First-principles data

LaAsO3 (P21/m), (001)-oriented surface, film 12.1 angstroms in thickness
functional: GGA-PBE
surface energy σ: 0.44 J m⁻²

antifluorite Li2S (Fm-3m), (111)-oriented surface, film 16.5 angstroms in thickness
functional: GGA-PBE
ionisation energy: 4.63 eV

NbO2 (I41/a), neutral O vacancy (site 1 of 2), 24-atom cell, Nb-rich
functional: WC
remark: doubtful: it includes the strain energy of another functional's geometry
formation enthalpy: 1.93 eV

Bi2Te2S (R3m), two-dimensional structure, thickness of 2 layers
functional: PBE+D3(BJ)
cleavage energy E_cl: 0.51 J m⁻²

HfZrV2S8, two-dimensional structure
functional: r2SCAN+rVV10
WF: 6.17 eV

stumpflite (PtSb), (11-20)-oriented surface, film 8.5 angstroms in thickness
functional: AM05
remark: doubtful: it includes the strain energy of another functional's geometry
surface energy σ: 0.71 J m⁻²

Ti3WTe6S2, two-dimensional structure
functional: WC
electronic DOS in a window of about ±0.4 eV centered on the Fermi energy: 0.714 states/eV per atom

CuPt-ordered InGaAs2 (R3m), neutral In-on-Ga antisite, 28-atom cell, from the pure elements
functional: r²SCAN
remark: doubtful: it includes the strain energy of another functional's geometry
formation enthalpy: 0.04 eV

HgZnS2 (P3m1), (11-20)-oriented surface, film 7.9 angstroms in thickness
functional: PBEsol+D3(BJ)
calculated E_g (direct): 1.566 eV

Co3Pt2Ni3 (Pmmm), substitutional Pd on the Ni site (PdNi) (site 2 of 3), with 16.7% palladium
functional: DFT-LDA
electronic DOS in a window of about ±0.4 eV centered on the Fermi energy: 1.341 states/eV per atom
degree of spin polarisation around E_F: -51.81 %
total magnetization of the cell: 15.58 μB
maximum local spin moment: 1.764 μB

HfGe2SiO8 (Pmmm), In substituting for Ge (site 1 of 2), 1 in 6
functional: GGA-PBE
a: 2.971 Å
unit-cell edge length b: 6.370 Å
lattice parameter c: 6.671 Å
average distance from the dopant site to its 6 nearest neighbors: 2.139 Å
lattice volume change on a per-atom basis: 3.769 %

t-HfO2
functional: GGA-PBE
calculated VBM–CBM gap: 4.73 eV
lab value: HfO2 (phase not stated): band gap 5.6 eV (approximate, gate dielectric)

InAl2N3 (P3m1), neutral Al vacancy defect (VAl) (site 3 of 4), calculated in a cell of 48 atoms
functional: HSE
remark: doubtful: the moment doesn't fit the electron count, so bands are partly filled on this k-mesh
calculated maximum bandgap in the neighbourhood of the Fermi energy: 1.679 eV
calculated energy of the lowest unoccupied state relative to the highest occupied state: 0.000 eV
total magnetization of the cell: 2.006 μB
maximum local spin moment: 0.459 μB

B3P2N, sheet
functional: GGA-PBE
average in-plane Young's modulus Y_2D: 164.3 N/m

TiHf2Si6 (C222), neutral Si antisite on the Ti site (SiTi), 36-atom simulation cell, with respect to the elemental phases
functional: SevenNet-0 (machine-learned potential)
formation enthalpy: 2.83 eV

B2NP (R3m), (11-20)-oriented surface, film 8.7 angstroms in thickness
functional: GGA-PBEsol
ionisation energy: 4.86 eV

Fe2Pt3Ni3 (Pmm2), neutral Pt antisite on the Fe site (PtFe) (site 2 of 2), calculated in a cell of 32 atoms
functional: r2SCAN+rVV10
electronic DOS in a window of about ±0.4 eV centered on the Fermi energy: 0.638 states/eV per atom
degree of spin polarisation around E_F: -49.95 %
total magnetization of the cell: 36.82 μB
maximum local spin moment: 3.350 μB

YSc2In3N6 (C2/m), (100)-oriented surface, film 13.9 angstroms in thickness
functional: GGA-PBE
ionisation energy: 4.32 eV

CSi3 (Fmm2)
functional: GGA-PBE
electronic DOS in a window of about ±0.4 eV centered on the Fermi energy: 0.122 states/eV per atom

CoNi6 (C2/m), (100)-oriented surface, film 14.9 angstroms in thickness
functional: vdW-DF
electronic DOS in a window of about ±0.2 eV centered on the Fermi energy: 1.372 states/eV per atom
degree of spin polarisation around E_F: -76.64 %
maximum local spin moment: 1.662 μB

CsRbClI (R3m), (11-20)-oriented surface, film 7.7 angstroms in thickness
functional: HSE
calculated E_g (direct): 4.282 eV

Si6CGe5 (Cm), substitutional Al on the Si site (AlSi) (site 3 of 6), 1 out of 18
functional: DFT-LDA
a: 10.54 Å
unit-cell edge length b: 3.705 Å
lattice parameter c: 12.37 Å
average distance from the dopant site to its 4 nearest neighbors: 2.391 Å
lattice volume change on a per-atom basis: 0.415 %

BiSbTe3 (R3m), two-dimensional structure, thickness of 2 layers
functional: PBE+D3(BJ)
directionally averaged hole effective mass (harmonic mean): 0.229 m0

Ti5CN4 (C2/m)
functional: WC
electronic DOS in a window of about ±0.4 eV centered on the Fermi energy: 0.371 states/eV per atom

scheelite HfGeO4, substitutional Nb on the Hf site (NbHf), 1 out of 4
functional: GGA-PBE
total magnetization of the cell: 1 μB
maximum local spin moment: 0.528 μB

Ba2SiGe3 (C2221)
functional: GGA-PBEsol
volume per atom: 26.7 Å3/atom

GaTe, sheet
functional: HSE06@PBE
ionisation energy: 5.64 eV

ZnS (P3m1), substitutional Cl on the S site (ClS) (site 8 of 8), with 12.5% chlorine
functional: HSE03
calculated maximum bandgap in the neighbourhood of the Fermi energy: 1.253 eV
calculated energy of the lowest unoccupied state relative to the highest occupied state: 0.000 eV
lab value: undoped ZnS (β (cubic)): band gap 3.6 eV (direct)

Co3PdSi4 (R3)
functional: GGA-PBEsol
electronic DOS in a window of about ±0.4 eV centered on the Fermi energy: 0.350 states/eV per atom

W (Im-3m), (110) surface, 11.2 Å film
functional: GGA-PBEsol
surface energy σ: 3.62 J m⁻²
lab value: W (Im-3m): mean surface energy 2.8 J/m² (solid-vapor surface)

L12 PdAu3 (Pm-3m), neutral N interstitial, 32-atom cell, Au-rich
functional: MACE-MPA-0 (machine-learned potential)
formation enthalpy: 3.45 eV

α-cristobalite GeO2, (001)-oriented surface, film 9.0 angstroms in thickness
functional: HSE06@PBE
calculated E_g (direct): 3.795 eV
lab value: bulk GeO2 (rutile, P42/mnm): band gap 4.68 eV (10 K, optical absorption)